DFT results

Crystal; Space group; System; Method; Remark; Result; experiment
ordered Hf0.75Zr0.25S2; P-3m1; -; PET-OMat-S+D3(BJ) (machine-learned potential); without LO-TO splitting; maximum zone-center phonon frequency (no LO-TO splitting) 333 cm^-1; -
Ru5NiAl6; P4/mmm; -; PET-OMat-S (machine-learned potential); -; "elastic tensor component C44 115.3 GPa; Voigt-Reuss-Hill Poisson ratio ν_VRH 0.280; polycrystalline P-wave velocity 6.463 km/s; polycrystalline shear wave velocity 3.574 km/s; Debye temperature from elastic constants 499.9 K"; -
InNaK2I4; P2/m; -0.75% axial strain in the [010] direction; r2SCAN+rVV10; -; volume 40.2 Å^3/atom; -
AlSc2N3; P-3m1; -; DFT (PBEsol); -; "minimum optical phonon frequency ω_min at the Γ point (imaginary modes negative) 187.1 cm^-1; lattice thermal conductivity (κ_xx + κ_yy + κ_zz)/3 at 300 K 24.60 W m⁻¹ K⁻¹; lattice contribution to the thermal conductivity normal to the c axis at 300 K 25.10 W m⁻¹ K⁻¹; lattice thermal conductivity κ_L along c at 300 K 23.58 W m⁻¹ K⁻¹; directionally averaged lattice thermal conductivity at 300 K without isotope scattering 24.60 W m⁻¹ K⁻¹"; -
CrW4; I4/m; -; HSE06 hybrid DFT; without LO-TO splitting; maximum zone-center phonon frequency (no LO-TO splitting) 305 cm^-1; -
SrIrF6; R-3; -; DFT (PBEsol); doubtful; "mass per unit volume 4.515 g/cc; unit cell dimension a 5.781 Å; c 15.01 Å; average distance from the Sr site to its 6 nearest neighbors 2.400 Å"; -
In4BNP4; R3m; -; PET-OMAD-S (machine-learned potential); -; "isotropic shear modulus μ (Hill approximation) 33.26 GPa; VRH Young's modulus 87.60 GPa; elastic tensor component C11 115.0 GPa; elastic tensor component C12 56.73 GPa; elastic tensor component C13 50.79 GPa; elastic tensor component C33 182.1 GPa"; -
Nb4W2Mo3; P-3m1; -; TPSS; -; calculated VBM–CBM gap 0.00 eV; -
Hf4S5Se3; Pm; -; HSE06 hybrid DFT; -; calculated VBM–CBM gap 1.45 eV; -
BiNi4Mn4Sb3; P-43m; -; DFT (PBEsol); -; minimum optical phonon frequency ω_min at the Γ point (imaginary modes negative) 91.76 cm^-1; -
10H-silicon carbide; P3m1; -; r2SCAN meta-GGA; -; volume 10.3 Å^3/atom; volume = 10.34 Å³/atom (diffraction)
A15 Zr3Au; Pm-3n; -; r2SCAN+D3(BJ); -; formation energy -0.39 eV per atom; -
Bi3Ga4Sb; P-43m; -; r2SCAN meta-GGA; -; "mass per unit volume 6.834 g/cc; average nearest-neighbor distance ⟨d_NN⟩ 2.706 Å; unit cell dimension a 6.297 Å; mean interatomic distance between antimony and its 4 nearest neighbouring atoms 2.685 Å; mean interatomic distance between bismuth and its 4 nearest neighbouring atoms 2.741 Å"; -
half-Heusler PtHfGe; F-43m; +1.2% axial strain in the [001] direction; PET-OMAD-S (machine-learned potential); -; volume 19.0 Å^3/atom; -
SrWO4 (strontium tungstate); P2/c; -; PBE0; -; calculated E_g^dir 5.657 eV; -
MoTiN2; Pmmn; -; DFT (PBEsol); -; bulk elastic modulus 337 GPa; -
ScRbTe2; P63/mmc; (0001) plane strained biaxially by +1.6%; EV93; -; calculated E_g^dir 1.605 eV; -
ordered CuAlSe1.5S0.5; Pm; -; DFT (PBEsol); -; effective mass of electrons 0.78 mₑ; -
Mg3Zr; P4/mmm; -; rSCAN; -; "average DOS within approximately ±0.2 eV of the Fermi level 0.576 states/eV per atom; avg. Fermi velocity v_F 5.193 10⁵ m/s"; -
ordered Cd0.5Zn0.5S0.75Se0.25; Cmm2; +3.6% uniaxial deformation along [010], cell otherwise fixed; HSE06 hybrid DFT; -; calculated VBM–CBM gap 2.08 eV; -
Fe2O5; C2/m; on the lattice of Ru2O5; r2SCAN meta-GGA; -; "average DOS within approximately ±0.2 eV of the Fermi level 0.319 states/eV per atom; spin polarisation of the electronic states near the Fermi level -7.50 %; largest local magnetic moment (spin contribution) 2.758 Bohr magnetons"; -
Nb4TiCN4; P3m1; -; MACE-MPA-0 (machine-learned potential); -; "isotropic shear modulus μ (Hill approximation) 119.2 GPa; VRH Young's modulus 319.2 GPa; elastic tensor component C11 544.9 GPa; elastic tensor component C12 232.2 GPa; elastic tensor component C13 198.5 GPa; elastic tensor component C33 638.4 GPa"; Nb4TiCN4 (alloy, Fm-3m): Young's modulus = 460 GPa (sound velocity)
ordered Sn0.25Ge0.5Si0.25O2; Cmmm; -; r2SCAN meta-GGA; -; volume 9.6 Å^3/atom; -
TlLiNa2I4; Cmmm; -; DFT-LDA; -; ε_s 11.9; -
Cd3LiTlO4; Cm; -; TASK; doubtful; hole effective mass (harmonic mean over directions) 1.159 mₑ; -
ZrPd3; Pm-3m; on the lattice of TiPd3; optB86b-vdW; -; minimum optical phonon frequency ω_min at the Γ point (imaginary modes negative) 167.0 cm^-1; -
LaAuCu4; F-43m; -; r2SCAN meta-GGA; -; formation energy -0.26 eV per atom; -
AlInCaTe4; P4/nbm; -; PET-MAD-S 1.6 (machine-learned potential); -; "elastic tensor component C44 15.17 GPa; Voigt-Reuss-Hill Poisson ratio ν_VRH 0.281; polycrystalline P-wave velocity 3.042 km/s; polycrystalline shear wave velocity 1.680 km/s; Debye temperature from elastic constants 172.4 K"; -
CuAuY2; Amm2; -; LAK; doubtful: it includes the strain energy of another functional's geometry; formation energy -0.55 eV per atom; -
ordered In0.2Al0.8Sb0.8P0.2; Cm; -; r2SCAN meta-GGA; -; formation energy -0.31 eV per atom; -
β-gallium selenide; P63/mmc; -; PET-OMat-S+D3(BJ) (machine-learned potential); -; minimum optical phonon frequency ω_min at the Γ point (imaginary modes negative) 18.52 cm^-1; -
Sn2TiSr2BaO9; P3m1; -; HSE06 hybrid DFT; -; formation energy -2.58 eV per atom; -